First-principles data

Ba4Cl2Ge3S9 (P6_3, #173) by PBE0 => a-axis lattice constant 9.925 Å, lattice constant c 12.180 Å [observed: a = 9.82, c = 12.054 Å (hexagonal)]
HgCr2Se4 (Fd-3m) by PBE+U => a-axis lattice constant 10.983 Å [observed: a = 10.725 Å (spinel)]
BaY2CuO5 (Pnma) by r2SCAN+D3 => a-axis lattice constant 12.123 Å, cell parameter along the b axis 5.644 Å, lattice constant c 7.118 Å [observed: a = 12.181, b = 5.658, c = 7.132 Å (diffraction, on the paper's own axes)]
YLF (yttrium lithium fluoride) by revPBE => a-axis lattice constant 5.303 Å, lattice constant c 10.934 Å [observed: a = 5.175, c = 10.74 Å (scheelite type)]
zinc-blende ZnSe (F-43m) by DFT-LDA => a-axis lattice constant 5.568 Å [observed: a = 5.66 Å (cF8)]
t-sodium thioantimonate by BEEF-vdW => a-axis lattice constant 7.208 Å, lattice constant c 7.403 Å [observed: a = 7.163, c = 7.295 Å (tetragonal, synchrotron powder XRD)]
fluorite-type LuH2 (Fm-3m) by revPBE+D3 => a-axis lattice constant 4.945 Å [observed: a = 5.032 Å (cubic fluorite, powder XRD)]
Zn2In2S5 (R3m) by revTPSS => a-axis lattice constant 3.886 Å, lattice constant c 45.758 Å [observed: a = 3.85, c = 46.27 Å (IIIa, 300 K)]